At the DFT (PBE) level, SiO₂ (silica) (space group I4̄) shows a volume of 16 Å³/atom. Measurements on SiO2 (P3221) find a volume of 12.55 Å³/atom (diffraction).
At the LAK level, a neutral vacancy on the C sublattice (3-fold site) in WSiC₂ (space group R3m) (periodic cell with 28 atoms) shows a density of states within about 0.4 eV of the Fermi level of 0.282 states/eV per atom.
At the r2SCAN meta-GGA level, Cd₂HgS₂Se (space group Cm) shows a computed smallest direct gap of 0.713 eV.
At the r2SCAN meta-GGA level, ZrSSe (space group Imma) shows a lattice constant a of 7.468 Å, a lattice constant b of 7.665 Å and a lattice constant c of 10.58 Å.
According to mBJ, InPN₂O (space group Cm) has an electron effective mass of 0.44 m_e.
At the optB86b-vdW level, a neutral C vacancy in Ta3CN2 (space group R32) (24-atom cell, from the pure elements) (remark: doubtful: it includes the strain energy of another functional's geometry) shows a formation energy of 2.2 eV.
At the DFT (PBEsol) level, the (100) surface plane of HfTiMo₂Si₄ (space group C2/m) (film thickness 6.3 Å) shows a surface energy of 2.5 J/m2.
According to DFT (PBEsol), a (001)-oriented film of MgFe₂O₃ (around 13 angstroms thick, outermost iron swapped out for cobalt) has a density of states within about 0.2 eV of the Fermi level of 0.733 states/eV per atom, a spin polarisation near the Fermi level of -84.70 % and a largest spin moment on one atom of 3.599 μB.
According to DFT (PBE), neutral Al on the Cu site in 2H-copper aluminum oxide (space group P6₃/mmc) (biaxial ε_∥ = -2.4% on (0001), 32 atoms/cell) has a mean outward shift of the defect site's first shell of neighbours of 0.027 Å and a largest shift of a host atom of 0.027 Å.
According to DFT (PBE), the (112̄0) surface plane of Zn₅S₄Se (space group R3m) (film thickness 3.9 Å) has an ionization potential of 6.1 eV.
According to DFT (PBE), the (112̄0) surface plane of Cd₄SeTe₃ (space group R3m) (film thickness 9.2 Å) has a mean distance to the nearest neighbour of 2.753 Å, a distance between the film's outermost nuclei of 7.577 Å and a shortest distance between two atoms of 2.626 Å.
At the PBE+D3(BJ) level, a Bi-on-Se substitution (site 3 of 4) in HfZr₂S₂Se₄ (space group P3m1) (1 out of 16) shows a computed gap between filled and empty levels of 0.000 eV.
According to DFT (PBE), a neutral vacancy on the Tl sublattice in TlCl (thallium chloride) (space group Fm3̄m) (supercell size: 32 atoms, chemical potential limit: Cl-rich) has a formation energy of 0.2 eV.
According to DFT-LDA, a N-on-O substitution (site 2 of 3) in epsilon-molybdenum trioxide (1 out of 24) (remark: doubtful: it includes the strain energy of another functional's geometry) has a substitution energy of 4.4 eV.
According to DFT (PBE), HfTiO₄ (hafnium titanate) (space group Cmmm) has a computed band gap of 2.2 eV. In experiments on HfTiO4 (orthorhombic, Pbcn), the optical gap is 3.42 eV (film, as deposited, indirect allowed transition, XPS Hf:Ti 0.48:0.52, optical absorption).
At the r2SCAN+rVV10 level, Ir substituting for Ru in marcasite-type RuAs2 (space group Pnnm) (1 in 8) (remark: doubtful) shows a net spin moment of the cell of 0.483 μB and a largest spin moment on one atom of 0.125 μB.
According to MACE-MPA-0 (machine-learned potential), MgBe₂B₂O₆ (space group Pnnm) has a formation energy of -2.5 eV/atom.
At the r2SCAN meta-GGA level, antiperovskite Sc₃InN shows a volume of 18 Å³/atom. In experiments on it, the volume is 17.60 Å³/atom (diffraction).
At the DFT (PBEsol) level, the (100) surface of MgNiF4 (space group Cmmm) (6.6 Å film) (remark: doubtful: it includes the strain energy of another functional's geometry) shows a surface energy of 0.7 J/m2.
At the r2SCAN meta-GGA level, Al₃InSb₄ (space group P4̄3m) shows a formation energy of -0.2 eV/atom.
At the DFT (PBE) level, GeSiO₄ (space group C222₁) shows a bulk modulus of 20 GPa.
According to DFT (PBE), the (112̄0) surface plane of TiTaNbC₃ (space group P3m1) (film thickness 7.7 Å) has a density of states within about 0.2 eV of the Fermi level of 0.367 states/eV per atom.
At the DFT-LDA level, HfZrTi₂O₈ (space group I4̄) (remark: doubtful: it includes the strain energy of another functional's geometry) shows a formation energy of -3.6 eV/atom.
According to PBE+D3(BJ), a two-dimensional crystal of W₃MoS₈ (space group Cm) (number of layers: 2) has a cleavage energy of 0.6 J/m2.